PBEsol+D3(BJ) run on C2Cl16Si6 [P-1] finished: calculated energy band gap = 4.49 eV
LDA run on Ca3Cu3Ga6SiSn2 [C2], under 9 GPa finished: calculated energy band gap = 0.00 eV
r2SCAN+rVV10 run on 4Hb-TaS2 [P63/mmc], +0.5% biaxial strain in the (0001) plane finished: calculated energy band gap = 0.00 eV
DSH run on InAl4As4Sb [I-4m2], at 8 GPa finished: calculated energy band gap = 1.84 eV
r2SCAN+D3(BJ) run on Mo3SSe7V [Pm] finished: calculated energy band gap = 0.00 eV
HISS run on W-Ru-Ag compound W4Ru5Ag [C2/m] finished: calculated energy band gap = 0.00 eV
sX-LDA run on hcp Cu [P63/mmc] finished: calculated energy band gap = 0.00 eV [experiment: Cu (Fm-3m): band gap = 0 eV (a metal, no gap)]
HSE12s+SOC run on Au-Ag-In compound Au3Ag6In2 [C2/m] finished: calculated energy band gap = 0.00 eV
SCAN run on C5GeSi4 [P3m1], keeping the SnSi4C5 lattice finished: calculated energy band gap = 2.01 eV
GW (G0W0@r2SCAN) run on Cs2F6Si [Fm-3m] finished: calculated energy band gap = 11.18 eV
r²SCAN run on Mg-Y-Au-Cu compound Mg3Y3Au2Cu [P-62m], -1.2% (11-20) biaxial strain finished: calculated energy band gap = 0.00 eV
HSE06 run on CdPb2S2Se2Sn [Pm], +0.8% (100) biaxial strain finished: calculated energy band gap = 0.19 eV
HSE06 run on yttrium carbide YC12 [Fm-3m], keeping the YB12 lattice finished: calculated energy band gap = 0.00 eV
HSE06 run on alpha-quartz O2Si, under +4.5% shear between [0001] and [11-20] finished: calculated energy band gap = 7.58 eV [experiment: unstrained O2Si (quartz, P3121): band gap = 9.0 eV (approximate)]
HSE06 run on Ti6C [P-31m] finished: calculated energy band gap = 0.00 eV
HSE06 run on CdMnSSe [Pmm2], collinear AFM, moments changing sign from one (010) plane to the next finished: calculated energy band gap = 2.10 eV
r²SCAN run on B2Al5As4Bi3 [R3m] finished: calculated energy band gap = 0.00 eV
PBEsol run on Fe-Mn-Pd compound Fe2Mn3Pd4 [C2/m] (remark: not the ground state) finished: calculated energy band gap = 0.00 eV
HSE06 run on Hf-Cu-Ga compound HfCuGa2 [Cmcm] finished: calculated energy band gap = 0.00 eV
HSE06+D3 run on BiCdFO2 [P21/m] finished: calculated energy band gap = 3.89 eV
HSE06 run on Ge2HgMgP4 [I-4], +1.2% [001] uniaxial strain finished: calculated energy band gap = 1.90 eV
r2SCAN0 run on AgCdCuGeSe2Te2 [P1], -2% [010] uniaxial strain finished: calculated energy band gap = 1.44 eV
v2-sregTM run on β-PbO [Pbcm] finished: calculated energy band gap = 2.14 eV [experiment: band gap = 2.67 eV (orthorhombic, 300 K, indirect)]
rVV10 run on Hg-Sn-Bi compound HgSnBi2 [P4/mmm] (remark: doubtful: it relaxed to a cell whose proportions differ from the given one's by over 8%) finished: calculated energy band gap = 0.00 eV
HSE06+D3(BJ) run on C8H7BrO2 [P-1] finished: calculated energy band gap = 3.38 eV
PBEsol run on Ti2Co3Ge [P63/mmc], on the lattice of Hf2Co3Ge finished: calculated energy band gap = 0.00 eV
LDA run on B2CaF8 [P-3m1] finished: calculated energy band gap = 7.66 eV
LDA run on F3O3TeTl3 [R3] finished: calculated energy band gap = 2.40 eV
AM05 run on PtAg3 [Pm-3m], +3.6% shear strain between [001] and [110] finished: calculated energy band gap = 0.00 eV
PBE0 run on OsCl4 [Cmmm], +2% biaxial strain in the (001) plane finished: calculated energy band gap = 2.83 eV
r²SCAN run on silver indium selenide AgInSe2 [R3m] finished: calculated energy band gap = 0.00 eV [experiment: AgInSe2 (I-42d): band gap = 1.18 eV]
CAM-B3LYP run on strontium tungsten sulfide Sr3WS6 [C2/m] finished: calculated energy band gap = 3.55 eV